Ga5AlN6 (space group P3m1), -1% biaxial strain parallel to (0001) by PBEsol → cell volume per atom 11.1 A^3/atom
Li2SnF6 (space group P-31m), +1% uniaxial strain along [11-20] by PW91 (remark: doubtful) → mh* (harmonic average over directions) 2.574 m_0
2H-tungsten(IV) selenide (space group P6_3/mmc), -0.5% biaxial strain parallel to (0001) by LDA → low-frequency dielectric constant 13.1 [lab value: unstrained WSe2 (P63/mmc): static permittivity 9 (along c)]
ordered Ga0.5Al0.5P (space group Cm), -1.2% uniaxial deformation along [010] by r2SCAN → distance from Al to its farthest first-shell neighbor 2.374 angstrom, mean lateral strain ε_lat 0.260 %
NaCuI2 (space group R-3m) by r2SCAN+rVV10 → cell volume per atom 27.3 A^3/atom
hexagonal molybdenum monophosphide, +2% biaxial strain parallel to (0001) by SevenNet-0 (machine-learned potential) → E(ε) − E(0) 7.518 meV per atom, average in-plane normal stress (+ tensile, − compressive) 4.078 GPa
WMoS3Se (space group P3m1) by LDA → mh* (harmonic average over directions) 0.734 m_0
HfSi2O6 (space group C222) by PET-OMat-S (machine-learned potential) → cell volume per atom 17.2 A^3/atom
Sc2O3 (space group C2/m), -3.6% uniaxial strain along [001], other dimensions held by PET-OMat-S (machine-learned potential) → E(ε) − E(0) 13.14 meV per atom, σ_uniaxial (tensile > 0) -9.857 GPa
Ba2HfZrO6 (space group P4/mmm), +1.5% uniaxial strain along [001] by PBEsol → cell volume per atom 14.7 A^3/atom
FeCoB (space group Cm), -1.6% uniaxial deformation along [010] by PBEsol → distance from B to its farthest first-shell neighbor 2.146 angstrom, mean lateral strain ε_lat 0.465 %
NiAs-type ScTe (space group P63/mmc) by PBEsol → lattice constant a 4.042 angstrom, c-axis lattice parameter 6.939 angstrom, crystallographic density Dx 5.836 g/cm³, average nearest-neighbor distance 2.908 angstrom, shortest center-to-vertex distance in the Te coordination polyhedron 2.908 angstrom, distance from Te to its farthest first-shell neighbor 2.908 angstrom [lab value: a = 4.12, c = 6.748 Å (NiAs type), density 5.65 g/cm³ (hexagonal, 298 K)]
MgCdW2O8 (space group P2), +3.6% uniaxial strain along [001], other dimensions held by HSE06@PBE → calculated VBM–CBM gap 4.84 eV
LaScBiAlO6 (space group R3) by PBE → lattice constant a 5.773 angstrom, c-axis lattice parameter 13.92 angstrom, crystallographic density Dx 6.397 g/cm³, average nearest-neighbor distance 2.051 angstrom, shortest center-to-vertex distance in the Sc coordination polyhedron 2.125 angstrom, distance from Sc to its farthest first-shell neighbor 2.221 angstrom
BaTiO3 (space group Amm2), -3% biaxial strain in the (001) plane, other dimensions held by optB88-vdW → E(ε) − E(0) 30.52 meV per atom, average in-plane normal stress (+ tensile, − compressive) -12.97 GPa
CdZn3S2Te2 (space group Cmm2), +1% uniaxial deformation along [001] by PBE → calculated VBM–CBM gap 0.60 eV
ordered MgBr1.5I0.5 (space group P3m1) by LDA → mh* (harmonic average over directions) 0.564 m_0
14H-carborundum (space group P3m1), -3.6% biaxial strain parallel to (0001) by MEAM (force field) → cell volume per atom 9.8 A^3/atom [lab value: unstrained SiC (P3m1): volume 10.35 Å³/atom (diffraction)]
CdMn2Te3 (space group P-3m1) by RPBE → electronic DOS in a window of about ±0.4 eV centered on the Fermi energy 0.217 states/eV per atom, highest spin magnetic moment among all atomic sites 4.140 μ_B
Ni6HgSn (space group R-3m) by PBEsol → enthalpy of formation 0.00 eV per atom
SiSn (space group R-3m) by PBE → Voigt–Reuss–Hill shear modulus 36.51 GPa, isotropic Young's modulus in the Voigt–Reuss–Hill (VRH) scheme 89.61 GPa, second-order elastic constant C11 110.3 GPa, second-order elastic constant C12 31.06 GPa, second-order elastic constant C13 23.47 GPa
CsRbHfCl6 (space group F-43m) by PBE → enthalpy of formation -2.05 eV per atom
MoTl6 (space group Fm-3m) by MACE-MPA-0 (machine-learned potential) (remark: without LO-TO splitting) → top zone-centre optical mode 108 cm-1
FeRu3PtNi3 (space group P-4m2) by PET-OMat-S (machine-learned potential) → Voigt–Reuss–Hill shear modulus 110.8 GPa, isotropic Young's modulus in the Voigt–Reuss–Hill (VRH) scheme 283.4 GPa, second-order elastic constant C11 312.6 GPa, second-order elastic constant C12 171.7 GPa, second-order elastic constant C13 164.6 GPa, second-order elastic constant C33 300.1 GPa
ZrO2 (zirconium(IV) oxide) (space group Pca2_1), +1% (001) biaxial strain, out-of-plane dimension fixed by PBEsol (remark: without LO-TO splitting) → top zone-centre optical mode 695 cm-1 [lab value: unstrained ZrO2 (monoclinic, P21/c): highest zone-centre phonon 753 cm⁻¹ (powder, Raman spectroscopy)]
FeOCl (iron(III) oxychloride) (space group P2/c), -1% uniaxial deformation along [100] by LDA+U (remark: doubtful: it includes the strain energy of another functional's geometry) → E(ε) − E(0) -5.128 meV per atom
ReSSe (space group P-1) by PBE+D3(BJ) → lattice constant a 6.463 angstrom, lattice parameter b 6.564 angstrom, c-axis lattice parameter 6.937 angstrom, crystallographic density Dx 8.656 g/cm³, average nearest-neighbor distance 2.414 angstrom, shortest center-to-vertex distance in the Se coordination polyhedron 2.472 angstrom
InAlO3 (space group R3c), -1% uniaxial strain along [1-100] by LDA → calculated minimum vertical band gap 2.452 eV
layered perovskite Sr2MoO4 (space group I4/mmm), -1.2% uniaxial deformation along [110] by PBEsol → cell volume per atom 13.7 A^3/atom
PtTiSi (space group F-43m) by PBEsol → enthalpy of formation -0.62 eV per atom
Ca6GaN5 (space group P6_3/mcm) by PBE → compression modulus 71 GPa
Nb3Mo3C2N4 (space group P-3m1) by PBEsol → wavenumber of the lowest-lying optical phonon at the Brillouin zone centre (negative if imaginary) 96.48 cm-1